Computed values

Li3Co2VO6 (C2/m) was studied in SevenNet-l3i5 (machine-learned potential), where its bulk modulus equals 110 GPa.
A 2D sheet of ZrSe2 (uniaxial strain εxx = -1.2%, x ∥ shortest lattice vector) was studied in DFT (PBEsol), where its mean distance to the nearest neighbour equals 2.668 Å, its height between the outermost atoms equals 3.174 Å, its shortest distance from Zr to its first shell of neighbours equals 2.668 Å, its longest distance from Zr to its first shell of neighbours equals 2.677 Å and its transverse strain in the plane equals 0.244 %.
Within DFT (LDA), CoPt2NiSi4 (Pm) (+3% biaxial strain in the (001) plane) is found to have a density of states within about 0.2 eV of the Fermi level of 0.319 states/eV per atom.
ordered GaTe0.5Se0.5 (P63mc) was studied in r2SCAN+rVV10, where its lowest optical phonon at the zone centre (negative if imaginary) equals 17.34 cm⁻¹.
Within SevenNet-l3i5 (machine-learned potential), IrAuCd4Al2 (R3m) is found to have a lowest optical phonon at the zone centre (negative if imaginary) of 29.72 cm⁻¹.
ordered W0.25Mo0.75Se2 (P-6m2) was studied in DFT (LDA), where its volume equals 19 Å³/atom.
Within MS2, ordered Nb0.5Ta0.5W (P4/mmm) is found to have an energy of formation of 0.0 eV/atom.
GeSiN2O (Cc) (uniaxially strained by +1% along [010]) was studied in BLYP, where its calculated band gap equals 3.3 eV.
ordered Sc0.5Ga0.5N (P3m1) (+1.5% isotropic strain within the (11-20) plane) was studied in MACE-MPA-0 (machine-learned potential), where its energy relative to the unstrained cell equals 3.434 meV/atom and its mean in-plane stress, positive in tension equals 2.831 GPa.
ordered Sn0.125Ge0.75Si0.125 (R3m) (+2% (11-20) biaxial strain, out-of-plane dimension fixed) was studied in DFT (PBEsol), where its density of states within about 0.2 eV of the Fermi level equals 0.044 states/eV per atom, its energy relative to the unstrained cell equals 8.706 meV/atom and its mean in-plane stress, positive in tension equals 2.922 GPa.
Within rSCAN, TaWCo6 (P-6m2) (+1.5% (0001) biaxial strain, out-of-plane dimension fixed) is found to have a density of states within about 0.2 eV of the Fermi level of 0.898 states/eV per atom.
Within DFT (LDA), Bi4NO4Br (C2/m) is found to have an energy of formation of -0.8 eV/atom.
double perovskite Ba2ZnMoO6 (at 8 GPa) was studied in DFT (PBEsol) (remark: without LO-TO splitting), where its top optical phonon equals 822 cm-1. Experimentally, Ba2ZnMoO6 (Fm-3m) at ambient pressure has a highest zone-centre phonon of 785 cm⁻¹ (powder, Raman).
Within rev-vdW-DF2, WMo3Te8 (Imm2) is found to have a lattice constant a of 3.535 Å, a lattice constant b of 28.14 Å, a lattice constant c of 6.123 Å, a density of 8.139 g/cm³, a mean distance to the nearest neighbour of 2.732 Å and a shortest distance from W to its first shell of neighbours of 2.733 Å.
Within DFT (PBE), Li2VInO4 (P2/m) is found to have a density of 4.924 g/cm³, a mean distance to the nearest neighbour of 2.112 Å, a lattice constant a of 5.359 Å, a lattice constant b of 3.028 Å, a lattice constant c of 5.458 Å and a β of the conventional cell of 111.9 °.
2H-CuInO2 (P63/mmc) was studied in PET-OMAD-S (machine-learned potential), where its volume equals 14 Å³/atom. As measured, CuInO2 (R-3m) has a volume of 13.60 Å³/atom (diffraction).